Compound, Space group, System, measured, Functional, Theoretical smallest direct gap [eV]
2H-SnS2, P-3m1, -0.5% biaxial strain in the (0001) plane, unstrained SnS2 (P-3m1): smallest direct gap = 2.88 eV (optical measurement), PBE+D3(BJ), 1.742